DFT results

With DFT (PBE), we obtain for YPb2Ge2 [P-3m1] a mass per unit volume of 7.436 g/cm³, a mean distance to the closest neighbouring atom of 2.895 Å, an a-axis length of 4.290 Å, a unit-cell edge length c of 9.088 Å and an avg. NN distance at the Pb site (4 neighbors) of 3.128 Å. With LAK, we obtain for a 2D sheet of GeS (isotropic in-plane strain of +2%) (remark: doubtful: it relaxed to a cell whose proportions differ from the given one's by over 8%) a lowest optical phonon frequency at Γ (imaginary shown as negative) of 95.74 cm^-1. Calculations on AlB5N6 [R32] (-1.6% uniaxial strain along [11-20]) with PBE+D3(BJ) yield an average electron effective mass of 1.48 m_0. With PBE+D3(BJ), we obtain for ordered Ge₀.₅Si₀.₅O₂ [#5] (under 6 GPa) an average electron effective mass of 0.54 m_0. Calculations on HfSi2O6 [C222] (on the lattice of TiSi2O6) with DFT (PBE) yield a theoretical minimum direct band gap of 5.353 eV. With MACE-MPA-0 (machine-learned potential), we obtain for BAlPSb [P3m1] (remark: without LO-TO splitting) a top zone-centre optical mode of 549 cm^-1. With rev-vdW-DF2, we obtain for SnO [#64] (initial space group Cmc21) an energy relative to the Cmce phase (form 1) of 0.000 meV per atom. Calculations on SrCaMnF₆ [#41] with DFT (r2SCAN) yield a largest local magnetic moment (spin contribution) of 4.620 Bohr magnetons. As measured, RuAl (CsCl type (B2), Pm-3m) has a density of 7.87 g/cm³ (theoretical density). With DFT (PBE), we obtain for RuAl [#187] a mass per unit volume of 7.530 g/cm³, a mean distance to the closest neighbouring atom of 2.567 Å, an a-axis length of 2.891 Å, a unit-cell edge length c of 3.901 Å and an avg. NN distance at the Ru site (12 neighbors) of 2.729 Å. Calculations on ReAg [Cmmm] with PET-OMat-S (machine-learned potential) yield a cell volume per atom of 16.2 A^3/atom. With DFT (PBEsol), we obtain for Co₅CuSn₂ [#25] a cell volume per atom of 12.6 A^3/atom. With PBE+D3(BJ), we obtain for WMoS₂Se₂ [#187] (+1% biaxial (0001) strain at constant perpendicular cell length) a strain energy per atom of 2.965 meV per atom and a mean in-plane stress (negative in compression) of 2.518 GPa. Calculations on CoNi₆Al [#123] with DFT (PBE) (remark: doubtful: it includes the strain energy of another functional's geometry) yield a formation energy per atom of -0.19 eV atom⁻¹. In the lab, InSe (P-6m2) shows a band gap of 1.31 eV (4 K, near-band-edge photoluminescence peak). Calculations on ε-InSe with GW (G0W0 from PBEsol) yield a theoretical electronic band gap of 0.84 eV. In experiments on MoS1.5Se0.5 (alloy, P63/mmc), the optical gap is 1.79 eV (1 layer, photoluminescence). Calculations on ordered MoS₁.₅Se₀.₅ [#11] (+2.4% biaxial (001) strain at constant perpendicular cell length) with HSE06@PBE yield a theoretical electronic band gap of 1.02 eV. Calculations on MoRu [#187] with DFT (r2SCAN) yield an average DOS within approximately ±0.2 eV of the Fermi level of 0.846 states/eV per atom and a ⟨v_F⟩ of 5.232 10⁵ m/s. Calculations on Nb2TiN3 [I4/mmm] with SevenNet-0 (machine-learned potential) yield a C44 of 75.36 GPa, a ν (Hill average) of 0.338, a longitudinal wave speed c_L in a polycrystal of 7.698 km/s, a transverse wave speed c_T in a polycrystalline solid of 3.811 km/s and a Debye characteristic temperature from elastic data of 576.6 K. With PBE+U, we obtain for LiV2F7 [C2/c] a net magnetic moment μ of 0.40 μB per atom. With PET-OMAD-S (machine-learned potential), we obtain for Pt2SnSi [Pmn21] a cell volume per atom of 16.9 A^3/atom. With DFT (PBEsol), we obtain for wurtzite GaN [#186] a lowest optical phonon frequency at Γ (imaginary shown as negative) of 132.9 cm^-1. Calculations on GeSiSb₂Cl₂ [#25] with r2SCAN+rVV10 (remark: doubtful) yield an average DOS within approximately ±0.2 eV of the Fermi level of 0.356 states/eV per atom. Measurements on PbSe (Fm-3m) find a density of 8.1 g/cm³ (clausthalite, cubic, single crystal) and a = 6.14 Å (powder, X-ray diffraction). Calculations on B1 PbSe with DFT (PBEsol) yield a mass per unit volume of 8.364 g/cm³, a mean distance to the closest neighbouring atom of 3.051 Å, an a-axis length of 6.103 Å and an avg. NN distance at the Pb site (6 neighbors) of 3.051 Å. In the lab, PbZrO3 (cubic perovskite, Pm-3m) at ambient pressure shows a density of 7.9826 g/cm³ (520 K, X-ray density from lattice constant). In the lab, PbZrO3 (cubic perovskite, paraelectric, Pm-3m) at ambient pressure shows a = 4.16 Å (523 K). Calculations on PbZrO₃ [#221] (under 20 GPa) with DFT (r2SCAN) yield an a-axis length of 4.029 Å, a mass per unit volume of 8.794 g/cm³, a mean distance to the closest neighbouring atom of 2.182 Å and an avg. NN distance at the Zr site (6 neighbors) of 2.015 Å. As measured, GaP (F-43m) has a volume of 20.24 Å³/atom (diffraction). With PET-MAD-S 1.6 (machine-learned potential), we obtain for GaP [#166] a cell volume per atom of 20.3 A^3/atom. Calculations on a sheet of Sb2Te3 with HSE06+D3(BJ) yield an electron affinity (EA) of 4.07 eV. Calculations on Be₂RuPt [#123] (under 8 GPa) with DFT (PBE) yield a cell volume per atom of 10.8 A^3/atom. When Fe (Fm-3m) is measured, the C11 is 154 GPa (fcc, 1428 K), the C12 is 122 GPa (fcc, 1428 K) and the C44 is 77 GPa (γ (fcc), single crystal, 1428 K, adiabatic, approximate). With revPBE, we obtain for fcc Fe (remark: not the ground state) an average DOS within approximately ±0.2 eV of the Fermi level of 1.731 states/eV per atom, a ⟨v_F⟩ of 3.246 10⁵ m/s, a spin polarization near the Fermi level of 31.28 %, a C11 of -394.6 GPa, a C12 of -337.2 GPa and a C44 of 137.3 GPa. Calculations on W2ReO9 [P-3m1] (+0.8% biaxial strain in the (0001) plane) with DFT (PBEsol) yield an average DOS within approximately ±0.4 eV of the Fermi level of 0.141 states/eV per atom, a strain energy per atom of 1.454 meV per atom and a mean in-plane stress (negative in compression) of 2.368 GPa. With DFT (PBEsol), we obtain for SnZnO₂ [#156] a lowest optical phonon frequency at Γ (imaginary shown as negative) of 50.65 cm^-1. Calculations on MnFePtCo [#99] with DFT (PBEsol) (remark: doubtful) yield an a-axis length of 2.750 Å, a unit-cell edge length c of 6.569 Å, a mass per unit volume of 12.19 g/cm³, a mean distance to the closest neighbouring atom of 2.481 Å, a shortest Co nearest-neighbour distance of 2.399 Å and a largest Co–ligand distance in the first coordination shell of 2.750 Å. Calculations on CaF2-type PtGa₂ with optB86b-vdW yield an average DOS within approximately ±0.2 eV of the Fermi level of 0.412 states/eV per atom, a ⟨v_F⟩ of 9.956 10⁵ m/s, a Voigt–Reuss–Hill shear modulus of 20.28 GPa, a Young's modulus (Voigt–Reuss–Hill average) of 57.53 GPa, a C11 of 137.5 GPa and a C12 of 108.5 GPa. With DFT (PBE), we obtain for GaAlO3 [R32] (-3.6% biaxial strain in the (10-10) plane, other dimensions held) a strain energy per atom of 42.69 meV per atom and a mean in-plane stress (negative in compression) of -21.29 GPa.